Computed values

With r2SCAN+U, we obtain for FeNiAg₂F₇ in Imma, #74 (remark: without LO-TO splitting) a highest zone-center phonon frequency of 575 cm-1.
Calculations on LiSi2N3 in Cmc21 with DFT-r2SCAN (remark: without LO-TO splitting) yield a highest zone-center phonon frequency of 1079 cm-1.
Calculations on CaV₂O₁₀P₂ in Fdd2, #43 with r2SCAN+U (remark: without LO-TO splitting) yield a highest zone-center phonon frequency of 1137 cm-1.
Calculations on K₂LiN₃H₆ in P4₂/m, #84 with DFT-r2SCAN (remark: without LO-TO splitting) yield a highest zone-center phonon frequency of 3457 cm-1.
With r2SCAN+U, we obtain for TiCoY₂O₆ in P2₁/c, #14 (remark: without LO-TO splitting) a highest zone-center phonon frequency of 691 cm-1.
With DFT-r2SCAN, we obtain for Be₂BaN₂ in I4/mcm, #140 (remark: without LO-TO splitting) a highest zone-center phonon frequency of 1000 cm-1.
With r2SCAN+U, we obtain for ε-FeO₂H in Pmn2₁, #31 (remark: without LO-TO splitting) a highest zone-center phonon frequency of 3057 cm-1. In the lab, FeO2H (Pnma) shows a highest zone-centre phonon of 3130 cm⁻¹ (powder, infrared).
Calculations on MnBaB₂O₅ in P2₁/c, #14 with r2SCAN+U (remark: without LO-TO splitting) yield a highest zone-center phonon frequency of 1414 cm-1.
Calculations on PtCaO₃ in Pnma, #62 with DFT-r2SCAN (remark: without LO-TO splitting) yield a highest zone-center phonon frequency of 643 cm-1.
Calculations on YCu2Si2 in I4/mmm with DFT-r2SCAN (remark: without LO-TO splitting) yield a highest zone-center phonon frequency of 448 cm-1.
With DFT-r2SCAN, we obtain for kieserite (MgSO₄·H₂O) (remark: without LO-TO splitting) a highest zone-center phonon frequency of 3326 cm-1. As measured, it has a highest zone-centre phonon of 3367 cm⁻¹ (powder, 295 K, FTIR transmission in KBr).
With DFT-r2SCAN, we obtain for Hf5Ge4 in Pnma (remark: without LO-TO splitting) a highest zone-center phonon frequency of 264 cm-1.